{"formula": "C14 ZrMn2", "sg": "P63/mmc", "case": "spins ferromagnetic", "xc": "DFT (LDA)", "net spin moment [μB per atom]": 0.00}
{"formula": "Ba₂PbOsO₆", "sg": "Fm-3m, #225", "case": "3 GPa", "xc": "DFT-PBE", "net spin moment [μB per atom]": 0.20}
{"formula": "VNbO₄", "sg": "Cmmm, #65", "case": "under biaxial strain of +1% in the (001) plane", "xc": "MS2", "net spin moment [μB per atom]": 0.31}
{"formula": "HfCrN₂", "sg": "P-3m1, #164", "xc": "DFT-HSE06", "net spin moment [μB per atom]": 0.58}
{"formula": "SrYCo₄O₇", "sg": "C2, #5", "xc": "DFT-r2SCAN", "net spin moment [μB per atom]": 0.00}
{"formula": "KLi7Mn2O6", "sg": "C2/m", "xc": "PBE+U", "net spin moment [μB per atom]": 0.00}
{"formula": "Rb₃CrF₇", "sg": "P4/mbm, #127", "xc": "PBE+U", "net spin moment [μB per atom]": 0.18}
{"formula": "Co2Mn5VO12", "sg": "C2/m", "xc": "PBE+U", "net spin moment [μB per atom]": 1.30}
{"formula": "MoNiSi", "sg": "F-43m, #216", "xc": "DFT-r2SCAN", "net spin moment [μB per atom]": 0.61}
{"formula": "NaLiCr₂F₈", "sg": "Immm, #71", "case": "(100) biaxial strain, ε∥ = +2.4%, ε⊥ = 0", "xc": "revPBE", "net spin moment [μB per atom]": 0.50}
{"formula": "CoCrO4", "sg": "Pnma", "xc": "revTPSS", "net spin moment [μB per atom]": 0.17}
{"formula": "Ba₂LaRuO₆", "sg": "R-3, #148", "xc": "DFT-PBE", "net spin moment [μB per atom]": 0.30}
{"formula": "NiFe", "sg": "I4₁/amd, #141", "xc": "LAK", "net spin moment [μB per atom]": 1.87, "experimental value": "Fe0.5Ni0.5 (alloy, Fm-3m): saturation moment per atom 1.65 μB (magnetisation)"}
{"formula": "DyTaO₄", "sg": "P2/c, #13", "xc": "DFT-HSE06", "remark": "not the ground state", "net spin moment [μB per atom]": 0.83}
{"formula": "Bi₂RuAlO₆", "sg": "P4/mmm, #123", "case": "cell parameters taken from Bi₂RuTiO₆", "xc": "DFT-PBEsol", "net spin moment [μB per atom]": 0.11}
{"formula": "CoPdNi2", "sg": "C2/m", "case": "+2% uniaxial strain along [100]", "xc": "DFT-PBEsol", "net spin moment [μB per atom]": 0.86}
{"formula": "MnFePt₂", "sg": "Pmmm, #47", "xc": "rSCAN", "remark": "not the ground state", "net spin moment [μB per atom]": 2.08}
{"formula": "YFeO₃", "sg": "Pm-3m, #221", "xc": "DFT-PBEsol", "net spin moment [μB per atom]": 0.53}
{"formula": "Pd3Ru3GeSi2", "sg": "P-6", "xc": "AM05", "net spin moment [μB per atom]": 0.00}
{"formula": "Mo₂IrCo", "sg": "P3m1, #156", "case": "under biaxial strain of +0.5% in the (0001) plane", "xc": "DFT-PBEsol", "net spin moment [μB per atom]": 0.15}
{"formula": "BaTa2V2O11", "sg": "R-3m", "xc": "DFT-r2SCAN", "net spin moment [μB per atom]": 0.00}
{"formula": "MnFe₂Ni₉", "sg": "P4/mmm, #123", "case": "under biaxial strain of -1% in the (001) plane", "xc": "DFT-PBEsol", "net spin moment [μB per atom]": 1.18}
{"formula": "In₆Cr₂SnO₈", "sg": "Immm, #71", "xc": "PBE+U", "net spin moment [μB per atom]": 0.47}
{"formula": "Mn₂Rh₂SbAs₃", "sg": "Pm, #6", "xc": "vdW-DF2", "net spin moment [μB per atom]": 0.00}
{"formula": "ilmenite-type MnGeO₃", "sg": "R-3, #148", "case": "under biaxial strain of +0.8% in the (0001) plane", "xc": "DFT-PBEsol", "net spin moment [μB per atom]": 0.00}
{"formula": "MnSb2F12", "case": "sheet, +1.5% uniaxial strain in its plane, at right angles to a shortest lattice vector, other dimensions held", "xc": "HSE03", "net spin moment [μB per atom]": 0.33}
{"formula": "cubic LaMnO₃", "case": "2 GPa", "xc": "DFT-PBE", "net spin moment [μB per atom]": 0.72}
{"formula": "NbMo₂ReS₈", "sg": "P-6m2, #187", "case": "under biaxial strain of +0.8% in the (0001) plane", "xc": "PBE+D3(BJ)", "net spin moment [μB per atom]": 0.04}
{"formula": "La₂Mn₃Al₉", "sg": "Cmcm, #63", "xc": "DFT-PBE", "net spin moment [μB per atom]": 0.53}
{"formula": "LaTiAl₂O₆", "sg": "R32, #155", "case": "8 GPa", "xc": "DFT-PBE", "net spin moment [μB per atom]": 0.10}
{"formula": "CdMn₂ZnSe₄", "sg": "Pm, #6", "case": "(100) biaxial strain, ε∥ = +3%, ε⊥ = 0", "xc": "DFT-PBE", "net spin moment [μB per atom]": 0.00}
{"formula": "L12 MnNi₃", "sg": "Pm-3m, #221", "case": "under biaxial strain of +0.5% in the (111) plane", "xc": "DFT-PBEsol", "net spin moment [μB per atom]": 1.14, "experimental value": "unstrained MnNi3 (Cu3Au(L1_2) type, ordered, Pm-3m): saturation moment per atom 1.1 μB (extrapolated to 0 K, highest reported value)"}